First-principles data

Crystal, Symmetry, Case, Theory, Remark, Result, measured
Cl4 Mn1 Ni1, P4/nbm, -, PBEsol, -, total magnetic moment per atom 0.50 μ_B/atom, -
HgCl, I4/mmm, -1% biaxial strain in the (100) plane, r2SCAN+D3(BJ), -, me* 0.54 mₑ, -
Ba2LaPO6, Fm-3m, -, HSE06, -, "calculated direct gap Eg,dir 5.765 eV", -
Ge3 Si7 V1 W4, Cm, -, r2SCAN+SOC, doubtful: it includes the strain energy of another functional's geometry, heat of formation -0.17 eV/atom, -
Cd3S2Se, P3m1, -, optB88-vdW, -, calculated band gap 0.70 eV, -
BeB12C2, R-3m, -, PET-OMAD-S (machine-learned potential), -, heat of formation -0.04 eV/atom, -
monoclinic CuF2, P21/c, -3% uniaxial strain along [001], PBE, not the ground state; doubtful, electronic density of states near the Fermi level (within about 0.2 eV) 0.201 states/eV per atom; near-EF spin polarization -28.40 %; largest atomic spin magnetic moment 0.716 Bohr magnetons; energy relative to the unstrained structure 2.569 meV per atom; uniaxial stress (tension positive) -2.158 GPa, "unstrained CuF2 (monoclinic distorted rutile, P21/c): ordered moment 0.75 μB (for Cu, neutron powder diffraction)"
Hf1 O4 Zr1, Pc, +0.8% [010] uniaxial strain, PBE, -, cell volume per atom 11.5 Å3/atom, -
Ru1 Si1, P2₁3, fixed CoSi cell, SevenNet-l3i5 (machine-learned potential), -, minimum optical phonon frequency ω_min at the Γ point (imaginary modes negative) 173.6 cm-1, -
Ge1 Sc2 Te4, R3̄m, -, LDA, -, G_Hill 22.97 GPa; Young's modulus (Voigt–Reuss–Hill average) 57.27 GPa; second-order elastic constant C11 83.90 GPa; second-order elastic constant C12 21.40 GPa; second-order elastic constant C13 19.37 GPa, -
rock-salt YN, Fm-3m, -1.6% uniaxial strain along [110], PBEsol, -, cell volume per atom 14.2 Å3/atom, unstrained YN (Fm-3m): volume 14.50 Å³/atom (diffraction)
Co3Ag3In2Bi2, Pmm2, -, PBEsol, -, a 4.429 angstrom; b 5.317 angstrom; lattice parameter c 8.077 angstrom; theoretical density 10.02 g/cm^3; mean nearest-neighbor separation 2.549 angstrom, -
As5 In6 P1, Cm, -, GFN1-xTB (tight binding), -, minimum optical phonon frequency ω_min at the Γ point (imaginary modes negative) 10.50 cm-1, -
Ba, P6/mmm, -, PBEsol, -, calculated band gap 0.00 eV, "Ba (phase not stated): band gap 0 eV (metallic, no gap)"
As2 Mg1 Si1, I4̄2d, fixed MgSiP₂ cell, PBEsol, -, minimum optical phonon frequency ω_min at the Γ point (imaginary modes negative) 34.13 cm-1, -
Y2GeSiO7, Cm, -, SevenNet-0 (machine-learned potential), -, heat of formation -2.95 eV/atom, -
Al2 Ga1 In1 N4, P4̄2m, -, PBEsol, without LO-TO splitting, highest Γ-point phonon frequency 670 cm-1, -
Mo1 N2 W1, P6₃/mmc, +2% [11̄00] uniaxial strain, MACE-MPA-0 (machine-learned potential), -, cell volume per atom 10.0 Å3/atom, -
Ag1 Cu1 In4, I422, -, r2SCAN, "doubtful: the k-mesh, or the interpolation on it, may be too coarse", electronic density of states near the Fermi level (within about 0.2 eV) 0.362 states/eV per atom, -
Ag1 Al3, P4/mmm, "(001) biaxial strain, ε = -2%", PBE, -, cell volume per atom 16.2 Å3/atom, -
Ge3 N4, I4̄3d, -, PBEsol, -, minimum optical phonon frequency ω_min at the Γ point (imaginary modes negative) 141.8 cm-1, -
Hf1 O4 Sn1, P2/c, "-3.6% equibiaxial strain in (010), other strain components zero", SevenNet-l3i5 (machine-learned potential), -, energy relative to the unstrained structure 41.76 meV per atom; mean biaxial stress (tension positive) -14.02 GPa, -
Ga1 N4 Sc2 Y1, C2/m, -, PET-OMAD-S (machine-learned potential), -, cell volume per atom 11.6 Å3/atom, -
Co3 Fe1 Mn1 Ni3, R3̄m, -, MEAM (force field), -, second-order elastic constant C44 76.53 GPa, -